{"formula": "HgBe4TeSe3", "sg": "P3m1, No. 156", "xc": "DFT-r2SCAN", "heat of formation [eV/atom]": -0.66}
{"formula": "B3ON2F", "sg": "P212121, No. 19", "xc": "r2SCAN+rVV10", "heat of formation [eV/atom]": -1.98}
{"formula": "Ac4GeS3", "sg": "I4/mmm, No. 139", "xc": "r2SCAN, from the optical spectrum", "plasma frequency of the conduction electrons [eV]": 3.93}
{"formula": "intermetallic FeAl", "sg": "P4/mmm, No. 123", "xc": "DFT-PBEsol", "electron-phonon resistivity at 300 K along the direction of highest conductivity [micro-ohm cm]": 32.47, "magnitude of the mean spin polarization P of the phonon-limited conductivity [%]": 0.00, "largest phonon-limited transport spin polarisation along any direction [%]": 0.00}
{"formula": "ZnSiSb2", "sg": "I-42d", "case": "temperature: 300", "xc": "Boltzmann equation in r2SCAN", "mean κ_lat at T = 300 K obtained by solving the phonon Boltzmann equation with r2SCAN force constants [W/m·K]": 20.53, "minimum principal component of κph(300 K) from the BTE at the r²SCAN level [W/m·K]": 19.82, "max/min LTC anisotropy at 300 K (DFT-r2SCAN + BTE)": 1.05, "average relative linewidth ⟨Γ/ω⟩ at 300 K from the r2SCAN phonon Boltzmann equation [%]": 0.53, "relative coherence contribution to the lattice thermal conductivity at 300 K (BTE, r2SCAN) [%]": 0.64}
{"formula": "Ca4Ti3O10", "sg": "Pbca", "xc": "r2SCAN, of the electrons alone, at long wavelengths", "real part of the refractive index": 2.252, "n_max − n_min": 0.035}
{"formula": "BaSnO3 (barium tin oxide)", "sg": "P63/mmc, No. 194", "measured": "BaSnO3 (Pm-3m): volume 13.87 Å³/atom (diffraction)", "xc": "DFT-HSE06", "average volume per atom [Å³ per atom]": 15.0}
{"formula": "Sc4Pt4Sb3Te", "sg": "P-43m, No. 215", "xc": "DFT-r2SCAN", "magnetic moment per atom [μB per atom]": 0.00}
{"formula": "Zn4H2SCl4", "sg": "Cmc21, No. 36", "case": "temperature: 300", "xc": "DFT-HSE06", "lattice thermal cond. κ_latt ∥ c (T = 300 K, HSE06, Boltzmann eq.) [W/m·K]": 0.76}
{"formula": "intermetallic Pd5Ag2Au5", "sg": "P-4m2, No. 115", "xc": "DFT-r2SCAN", "calculated density [g/cm³]": 14.68, "ΔE vs. competing phases [meV atom⁻¹]": -3, "energy of cohesion [eV/atom]": 3.71, "density of states at the Fermi energy [per eV per atom]": 0.20}
{"formula": "In3Ga9O17 (indium gallium oxide)", "sg": "P63/mmc, No. 194", "xc": "r2SCAN+rVV10 with independent particles and HSE06's gap", "spread in the absorption edge across light polarizations [eV]": 0.31, "independent-particle electronic dielectric constant": 3.71, "photovoltaic efficiency limit for an absorber thickness of 500 nm [%]": 3.9, "linear absorption coefficient at a wavelength of 589 nm [per μm]": 0.00}
{"formula": "Cu2HfSe3", "sg": "C2/m", "xc": "DFT-HSE06", "calculated band-gap energy [eV]": 1.39}
{"formula": "ScAsS", "sg": "P21/m, No. 11", "xc": "DFT-r2SCAN", "average volume per atom [Å³ per atom]": 22.2}
{"formula": "Tl3NbSe4 (thallium niobium selenide)", "sg": "I-43m, No. 217", "xc": "DFT-HSE06", "calculated min. direct gap [eV]": 2.61}
{"formula": "intermetallic MnPd2", "sg": "Immm, No. 71", "case": "compare: structure", "xc": "DFT-PBEsol", "DFT energy gap at the PBEsol level [eV]": 0.00}
{"formula": "TlNO3-III", "sg": "Pnma", "case": "(111) surface", "xc": "DFT-r2SCAN", "surface energy per unit area [J/m^2]": 0.15}
{"formula": "intermetallic ScTi2Os3", "sg": "P4/mmm, No. 123", "case": "(110) surface plane", "xc": "DFT-PBEsol", "electron work function [eV]": 4.51}
{"formula": "kyanite (Al2SiO5)", "sg": "P-1", "case": "temperature: 300", "measured": "thermal conductivity 14.2 W/(m K) (kyanite, polycrystal, 298 K)", "xc": "DFT-HSE06", "lattice thermal conductivity (LTC) along the highest-LTC direction, HSE06-BTE, 300 K [W/m·K]": 25.29, "directionally averaged lattice thermal conductivity κL of the isotopically pure crystal at 300 K from the HSE06 phonon BTE [W/m·K]": 22.09, "HSE06-BTE ratio of four-phonon to total scattering for heat-conducting modes at T = 300 K [%]": 2.2, "phonon MFP at 50% of cumulative κL at 300 K from the HSE06 Boltzmann transport equation [nm]": 82.0, "κph(300 K) along a from HSE06 Boltzmann transport calculations [W/m·K]": 20.42, "b-axis lattice thermal conductivity at 300 K (HSE06, phonon BTE) [W/m·K]": 22.86}
{"formula": "MgAs2Te2Se2", "sg": "R-3m, No. 166", "xc": "DFT-HSE06", "calculated band-gap energy [eV]": 1.05}
{"formula": "Mg5ZrTa2N8 (magnesium zirconium tantalum nitride)", "sg": "P-1, No. 2", "xc": "DFT-r2SCAN", "static relative permittivity": 79.1}
{"formula": "CaSnSe2 (calcium tin selenide)", "sg": "I41/amd, No. 141", "case": "temperature: 300, bands: hse06, doping: 19", "xc": "r2SCAN's bands fitted to HSE06's (with spin-orbit coupling)", "band gap Eg used in the calculation (HSE06 including spin–orbit interaction, overlap counted as negative) [eV]": 0.91}
{"formula": "Mn5FeGa2", "sg": "P-4m2", "xc": "DFT-r2SCAN", "shear modulus [GPa]": 57, "E-modulus [GPa]": 145}
{"formula": "CuGaSnTe4 (copper gallium tin telluride)", "sg": "I-4, No. 82", "xc": "DFT-HSE06", "magnetic moment per atom [μB per atom]": 0.00}
{"formula": "Cs3In5F12 (cesium indium fluoride)", "sg": "Im-3m, No. 229", "case": "start: r²SCAN", "xc": "G0W0 from r2SCAN", "G0W0 quasiparticle weight at the Fermi level (r2SCAN starting point)": 0.60, "band narrowing at EF from r2SCAN to G0W0 [%]": -3, "G0W0 occupied bandwidth (r2SCAN starting point) [eV]": 2.33}
{"formula": "ZnGeTeO6", "sg": "P312, No. 149", "xc": "DFT-r2SCAN", "calculated density [g/cm³]": 6.30, "ΔE vs. competing phases [meV atom⁻¹]": 8, "energy of cohesion [eV/atom]": 4.16}
{"formula": "Ni2Te3O8", "sg": "C2/c, No. 15", "xc": "DFT-HSE06", "calculated band-gap energy [eV]": 4.27}
{"formula": "LiCu2TaTe4 (lithium copper tantalum telluride)", "sg": "P-42m, No. 111", "case": "temperature: 300", "xc": "r2SCAN+rVV10", "largest eigenvalue of κ_lat (r2SCAN, phonon BTE, T = 300 K) [W/m·K]": 6.05, "κL (avg., isotopically pure, 300 K, r2SCAN-BTE) [W/m·K]": 5.17, "four-phonon (4ph) share of scattering among the phonons responsible for heat transport at 300 K from the Peierls–Boltzmann equation in r2SCAN [%]": 16.9, "phonon MFP at 50% of cumulative κL at 300 K from the Boltzmann transport equation with r2SCAN [nm]": 124.2, "lattice thermal conductivity κa at 300 K from r2SCAN BTE calculations [W/m·K]": 6.05, "b-axis κl at T = 300 K obtained by solving the BTE with the r²SCAN functional [W/m·K]": 6.05}
{"formula": "Li5Ga7Al3Sn5Sb5", "sg": "Pmm2, No. 25", "xc": "r2SCAN+rVV10", "heat of formation [eV/atom]": -0.23}
{"formula": "intermetallic Ho2Ir", "sg": "Pnma, No. 62", "case": "(010) surface plane", "xc": "DFT-r2SCAN", "electron work function [eV]": 2.95}
{"formula": "intermetallic Hg2Sn", "sg": "P-3m1, No. 164", "xc": "r2SCAN+rVV10, from the Fermi surface", "average plasma frequency [eV]": 7.76}
{"formula": "HgTiO3 (mercury titanium oxide)", "sg": "R-3, No. 148", "xc": "DFT-HSE06", "average volume per atom [Å³ per atom]": 12.3}
{"formula": "Fe3Al2Si3 (iron aluminum silicide)", "sg": "P-1, No. 2", "xc": "Boltzmann equation in r2SCAN", "relative coherence contribution to the lattice thermal conductivity at 300 K (BTE, r2SCAN) [%]": 4.00, "max/min LTC anisotropy at 300 K (DFT-r2SCAN + BTE)": 1.24, "minimum principal component of κph(300 K) from the BTE at the r²SCAN level [W/m·K]": 9.99, "mean phonon Γ/ω (r2SCAN, 300 K) [%]": 0.8, "r2SCAN direction-averaged lattice thermal conductivity κL at 300 K [W/m·K]": 11.38}